Simulation summary

| Formula | Symmetry | System | Theory | Remark | Result | measured |
|---|---|---|---|---|---|---|
| Bi2TaNbO8 | Pm | - | PBEsol | - | atomic volume 13.9 Å3/atom | - |
| tetragonal germania | - | - | WC | without LO-TO splitting | highest Γ-point phonon frequency 809 cm^-1 | highest zone-centre phonon 870 cm⁻¹ (rutile, single crystal, nonpolarized backscattering Raman) |
| Li₄In₂GaBi | #166 | - | PBEsol | - | enthalpy of formation -0.31 eV per atom | - |
| Sc₄IrPtGa₂ | #166 | +1.6% biaxial strain in the (0001) plane, other dimensions held | PBEsol | - | mean nearest-neighbor separation 2.813 angstrom; shortest Sc nearest-neighbour distance 2.798 angstrom; first-shell Sc bond distance (max.) 2.881 angstrom | - |
| ZnO | F-43m | - | PBEsol+U | - | atomic volume 11.9 Å3/atom | ZnO (P63mc): volume 11.80 Å³/atom (diffraction) |
| Hf₃ZrO₈ | #38 | +3.38% shear strain between [010] and [100] | PBE | - | electron band mass 0.92 mₑ | - |
| Pb₂InPO₆ | #25 | - | rev-vdW-DF2 | - | enthalpy of formation -1.66 eV per atom | - |
| wurtzite indium phosphide | - | - | HSE06 | - | calculated E_g 1.30 eV | InP (P63mc): band gap 1.42 eV (nanostructure, 300 K, photoluminescence) |
| elpasolite Cs2LiYCl6 | Fm-3m | -1% uniaxial strain along [110] | r2SCAN | - | electron band mass 1.39 mₑ | - |
| Fe3Pt4Ni5 | Amm2 | - | EAM (force field) | - | atomic volume 12.0 Å3/atom | - |
| Sc3BiO6 | R3 | +0.5% uniaxial strain along [0001] | PBEsol | - | mean lateral strain ε_lat -0.121 % | - |
| wurtzite gallium antimonide | #186 | +2.25% shear strain between [1-100] and [11-20] | PBEsol | - | mean nearest-neighbor separation 2.635 angstrom; shortest Sb nearest-neighbour distance 2.635 angstrom; first-shell Sb bond distance (max.) 2.654 angstrom | - |
| anatase titanium dioxide | #141 | - | PBE0 | - | calculated minimum direct energy gap 4.650 eV | smallest direct gap 3.98 eV (anatase, experiment quoted from earlier work) |
| LaPd₂As₂ | #139 | +2% biaxial strain in the (001) plane | r2SCAN | without LO-TO splitting | highest Γ-point phonon frequency 230 cm^-1 | - |
| hafnia (HfO₂) | #12 | - | r2SCAN | - | electron band mass 2.41 mₑ | - |
| Ag3AsS3 | R3c | - | PBEsol | - | unit-cell edge length a 10.63 angstrom; cell parameter along the c axis 8.778 angstrom; calculated density 5.737 g/cm³; mean nearest-neighbor separation 2.349 angstrom; shortest As nearest-neighbour distance 2.301 angstrom; first-shell As bond distance (max.) 2.301 angstrom | a = 10.82, c = 8.69 Å (diffraction), density 5.55 g/cm³ (proustite, given as specific gravity) |
| ScBN₂ | #25 | - | rev-vdW-DF2 | - | hole effective mass (harmonic mean over directions) 1.241 mₑ | - |
| Bi₂Te₂Se | - | 2D sheet | WC | doubtful | electron affinity (EA) 5.31 eV | - |
| Ge₂MoCrSe₆ | - | 2D sheet | PBE | not the ground state; doubtful | workfunction 5.02 eV | - |
| Ru₂Co₂CuAl₃ | #10 | +1.5% biaxial strain in the (001) plane | SevenNet-0 (machine-learned potential) | - | energy relative to the unstrained structure 3.473 meV atom⁻¹; mean in-plane normal stress in the tension-positive convention 2.979 GPa | - |
| Ti8N5 | P-4m2 | +1.5% biaxial strain in the (100) plane, other dimensions held | r2SCAN | - | DOS within ~0.4 eV of E_F 0.560 states/eV per atom; energy relative to the unstrained structure 6.920 meV atom⁻¹; mean in-plane normal stress in the tension-positive convention 6.554 GPa | - |
| Au₂SiPSb | #38 | - | r2SCAN | - | DOS within ~0.2 eV of E_F 0.364 states/eV per atom | - |
| CrMnO₄ | #11 | - | MACE-MPA-0 (machine-learned potential) | - | G_VRH 55.51 GPa; isotropic Young's modulus in the Voigt–Reuss–Hill (VRH) scheme 141.2 GPa; Poisson's ratio (Hill) 0.272; longitudinal wave speed c_L in a polycrystal 6.307 km s⁻¹; polycrystalline transverse sound velocity 3.530 km s⁻¹; Θ_D (elastic) 532.2 K | - |
| zirconium germanate (ZrGeO₄) | #13 | - | rigid-ion Morse (force field) | - | atomic volume 12.2 Å3/atom | ZrGeO4 (I41/a): volume 10.41 Å³/atom (diffraction) |